Simulation summary

DFT (r2SCAN) gives Ga2V3TiC2 in P3m1 an orbital-resolved DOS at E_F for Ti 3d (eV⁻¹ per Ti atom) of 0.57, an orbital-resolved DOS at E_F for V 3d (eV⁻¹ per V atom) of 0.83, an orbital-resolved DOS at E_F for Ga 4s (eV⁻¹ per Ga atom) of 0.005, an orbital-resolved DOS at E_F for Ga 4p (eV⁻¹ per Ga atom) of 0.13 and an orbital-resolved DOS at E_F for C 2p (eV⁻¹ per C atom) of 0.038.
DFT (r2SCAN) predicts that Pt3V12As in Pmmm has a bulk modulus B of 206 GPa.
In experiments on P (Cmce), the volume is 19.03 Å³/atom (293 K, diffraction). r2SCAN+rVV10 predicts that P in P2/m has a volume per atom of 20.2 Å^3/atom.
DFT (r2SCAN) gives PtZn5 in C2/m a formation enthalpy of -0.27 eV per atom.
DFT (r2SCAN) predicts that LaRu2SbN in Cmcm has a Re ε_r at 633 nm wavelength of 5.3 and an ε″(633 nm) of 22.
r2SCAN+rVV10 predicts that Cs2CeAg2Se4 in C2/m has a conduction-band effective mass of 26.00 mₑ.
r2SCAN+rVV10 predicts that TlLaP2S6 in P21/c has an average Tl Bader charge of 0.68 e, an average La Bader charge of 1.97 e, an average P Bader charge of 1.38 e and an average S Bader charge of -0.90 e.
DFT (r2SCAN) gives CoCr3V4 in Pmmm a minimum vanadium–chromium bond distance d_min of 2.49 Å and a minimum vanadium–cobalt bond distance d_min of 2.52 Å.
hybrid DFT (HSE06) predicts that TlNaF4 in P3_121 has a calculated electronic band gap of 4.24 eV.
DFT (r2SCAN) gives In3PtRhY3Ge in P-6 an elastic stiffness constant C11 of 161 GPa, an elastic stiffness constant C12 of 62.1 GPa, an elastic stiffness constant C13 of 79.0 GPa, an elastic stiffness constant C33 of 132 GPa and an elastic stiffness constant C44 of 65.2 GPa.
r2SCAN+U+rVV10 gives OsCu2TlCl8 in P-1 a density of states at the Fermi level with spin-orbit coupling of 0.22 per eV per atom.
r2SCAN+rVV10 gives BiN3O9 in P2_1/c a band gap pressure coefficient of -29.1 meV/GPa, a calculated hydrostatic deformation potential of the gap (dE_g/dlnV) of 0.62 eV, a calculated rate of change of the minimum vertical gap with the natural logarithm of volume of 0.60 eV and a bulk modulus B of 21.3 GPa.